Simulation summary

Task: estimate the SevenNet-0 (machine-learned potential) result for Zn$_{2}$SiS$_{4}$ in I$\bar{4}$2d.
Answer: volume 20.7 Å³ per atom

Task: estimate the DFT (PBEsol) result for NbBi$_{3}$O$_{7}$ in C222$_{1}$ (+1.6% isotropic strain within the (010) plane).
Answer: hole mass (harmonic mean over directions) 1.465 m_e, energy relative to the unstrained cell 4.506 meV/atom and mean in-plane stress, positive in tension 3.263 GPa

Q: What does vdW-DF give for NiPtCo$_{2}$ in Pmma?
A: The net moment is 1.08 μB per atom.

Q: What does PBEsol+D3 give for C$_{38}$H$_{22}$ in P2$_{1}$/c (at 2 gigapascals) (remark: doubtful)?
A: The mean electron mass is 2.85 electron masses.

Task: estimate the PET-OMat-S (machine-learned potential) result for Cu$_{2}$LuYSi$_{2}$ in P$\bar{6}$m2.
Answer: elastic constant C44 67.25 GPa, Poisson's ratio (Hill average) 0.234, longitudinal speed of sound in a polycrystal 5.083 km/s, transverse speed of sound in a polycrystal 2.993 km/s and elastic Debye temperature 376.8 K

Task: estimate the hybrid DFT (HSE06) result for MoHfSi$_{3}$C$_{5}$ in P3m1 (remark: doubtful: the average over energy may be far from the value at the Fermi level itself, and can even change the other way).
Answer: density of states within about 0.2 eV of the Fermi level 0.166 states/eV per atom

Q: What does PET-OMAD-S (machine-learned potential) give for Cu$_{4}$Ge$_{2}$Se$_{3}$S$_{3}$ in Pm?
A: The volume is 20.5 Å³ per atom.

Q: What does DFT (PBEsol) give for GaIn$_{3}$BAs$_{5}$ in R3m?
A: The energy of formation is 0.02 eV per atom.

Q: What does OFR2 give for hcp Ru in P63/mmc (+1.5% uniaxial strain along [11-20])?
A: The density of states within about 0.2 eV of the Fermi level is 0.810 states/eV per atom, the mean Fermi velocity is 6.445 10⁵ m/s, the energy relative to the unstrained cell is 4.530 meV/atom and the uniaxial stress, positive in tension is 7.428 GPa.

Task: estimate the DFT (PBEsol) result for InMn$_{2}$WB$_{4}$ in Pmmm (remark: without LO-TO splitting).
Answer: top optical phonon 881 cm⁻¹

Q: What does DFT (r2SCAN) give for CaPd2SiP in I4mm (+1% uniaxial strain along [100])?
A: The density of states within about 0.2 eV of the Fermi level is 0.411 states/eV per atom, the energy relative to the unstrained cell is 0.688 meV/atom and the uniaxial stress, positive in tension is 1.369 GPa.

Task: estimate the r2SCAN+D3(BJ) result for C$_{4}$Cl$_{3}$CoO$_{4}$Si in R3 (at 4.5 gigapascals).
Answer: volume 15.2 Å³ per atom

Task: estimate the HSE12s result for PbFeBa$_{2}$O$_{6}$ in Fm$\bar{3}$m (at 6 gigapascals) (remark: not the ground state).
Answer: calculated band gap 0.00 eV

Measurements on unstrained Fe3Ge (P63/mmc) find a volume of 12.21 Å³/atom (diffraction).
Task: estimate the DFT (r2SCAN) result for L12 Fe$_{3}$Ge (+1% uniaxial strain parallel to [001]) (remark: doubtful).
Answer: volume 12.5 Å³ per atom

Task: estimate the DFT (r2SCAN) result for HfTiNi2Si2 in Amm2 (+3% biaxial strain in the (001) plane, other dimensions held).
Answer: energy relative to the unstrained cell 25.27 meV/atom and mean in-plane stress, positive in tension 8.995 GPa

Q: What does hybrid DFT (HSE06) give for NbAlCa$_{2}$O$_{6}$ in C2/m?
A: The mean electron mass is 1.11 electron masses.